Computed values

CuIn<sub>2</sub>AsTe<sub>2</sub> (space group I-4m2) was studied in hybrid DFT (HSE06), where its computed band gap equals 0.63 eV.

NbON (space group Pbca) was studied in hybrid DFT (HSE06), where its computed band gap equals 2.71 eV. Experimentally, NbON (P21/c) has a band gap of 2.1 eV (film).

Within hybrid DFT (HSE06), Sc<sub>2</sub>Se<sub>3</sub> (space group Fddd) is found to have a computed band gap of 1.46 eV. As measured, it has a band gap of 2.13 eV.

GaN (space group Fm-3c) was studied in hybrid DFT (HSE06), where its computed band gap equals 3.26 eV. Experiment gives GaN (hexagonal (C6v)) a band gap of 3.5 eV (single crystal, direct).

Within r2SCAN+rVV10, Hg2PoF5 (space group P41212) is found to have a computed band gap of 0.00 eV.

Within DD-r2SCANH with spin-orbit coupling, Mg<sub>7</sub>ZnO<sub>8</sub> (space group P4/mmm) is found to have a computed band gap of 6.66 eV.

Within r2SCAN+rVV10, RbKSi<sub>6</sub>As<sub>6</sub> (space group Pmc2<sub>1</sub>) is found to have a computed band gap of 1.62 eV.

Within r2SCAN+rVV10, AgInS2 (space group R-3m) is found to have a computed band gap of 1.43 eV. Experimentally, AgInS2 (chalcopyrite, I-42d) has a band gap of 1.9 eV (298 K, low-temperature form).

Within an optimally tuned hybrid with spin-orbit coupling, CsCuPTeSe<sub>2</sub> (space group P2<sub>1</sub>/c) is found to have a computed band gap of 2.55 eV.

Within r2SCAN+rVV10, BaCu<sub>2</sub>Bi<sub>2</sub> (space group I4/mmm) is found to have a computed band gap of 0.00 eV.

LiZnAlSb<sub>2</sub> (space group P-4m2) was studied in hybrid DFT (HSE06), where its computed band gap equals 1.24 eV.

Within hybrid DFT (HSE06), Sr<sub>2</sub>HgSn (space group Fm-3m) is found to have a computed band gap of 0.49 eV.

Cs<sub>4</sub>CdGa<sub>12</sub>Sb<sub>6</sub>P<sub>4</sub> (space group R-3) was studied in hybrid DFT (HSE06), where its computed band gap equals 0.23 eV.

Within hybrid DFT (HSE06), LaAc<sub>3</sub>Al<sub>4</sub>O<sub>12</sub> (space group P4/mmm) is found to have a computed band gap of 5.42 eV.

beta-cristobalite-type GeO<sub>2</sub> (space group I-42d) was studied in G0W0 with spin-orbit coupling, where its computed band gap equals 7.29 eV. When GeO2 (amorphous) is measured, the optical gap is 5.6 eV (absorption edge, fused glass).

Zr<sub>3</sub>GeB<sub>4</sub> (space group P-6m2) was studied in DFT (r2SCAN), where its computed band gap equals 0.00 eV.

chalcopyrite MgSiP2 (space group I-42d) was studied in DFT (r2SCAN), where its computed band gap equals 1.62 eV. In experiments on MgSiP2 (I-42d), the band gap is 2.2 eV.

BiScTe<sub>3</sub> (space group Pnma) was studied in HSE06+D3, where its computed band gap equals 1.14 eV.

LaBiO4 (space group C2/c) was studied in r2SCAN+rVV10, where its computed band gap equals 1.46 eV.

LiAgS (space group R-3m) was studied in hybrid DFT (HSE06), where its computed band gap equals 1.86 eV.

Within hybrid DFT (HSE06), monoclinic ZnAs<sub>2</sub> is found to have a computed band gap of 0.94 eV. When it is measured, the band gap is 1.05 eV (monoclinic, exciton optical spectroscopy).

Within DFT (r2SCAN), PtSn<sub>2</sub>O<sub>6</sub> (space group P4<sub>2</sub>/mnm) is found to have a computed band gap of 1.71 eV.

Within hybrid DFT (HSE06), PbAs<sub>2</sub>Te<sub>4</sub> (space group C2/m) is found to have a computed band gap of 0.86 eV.

Co7ZnB4 (space group Pmm2) was studied in DFT (r2SCAN), where its computed band gap equals 0.00 eV.

Within hybrid DFT (HSE06), V2F5 (space group C2/c) is found to have a computed band gap of 1.67 eV.

B<sub>2</sub>P<sub>2</sub>O<sub>7</sub>F<sub>2</sub> (space group P-3) was studied in hybrid DFT (HSE06), where its computed band gap equals 8.52 eV.

InGa2N3 (space group Imm2) was studied in hybrid DFT (HSE06), where its computed band gap equals 1.86 eV.

Li<sub>2</sub>CdGeS<sub>4</sub> (space group I-42m) was studied in hybrid DFT (HSE06), where its computed band gap equals 3.40 eV. When Li2CdGeS4 (Pmn21) is measured, the band gap is 3.1 eV (powder, diffuse reflectance).

Within DD-r2SCANH with spin-orbit coupling, Hf(CN<sub>2</sub>)<sub>2</sub> (space group Fddd) is found to have a computed band gap of 4.12 eV.

Within hybrid DFT (HSE06), Sr3Ca2Ge2N6 (space group C2/m) is found to have a computed band gap of 3.11 eV.

CaSnN2 (space group R-3m) was studied in hybrid DFT (HSE06), where its computed band gap equals 2.84 eV. In the lab, it shows a band gap of 2.3 eV (UV-vis diffuse reflectance).

Within hybrid DFT (HSE06), Li4Al2Ti5Nb4O25 (space group P1) is found to have a computed band gap of 3.86 eV.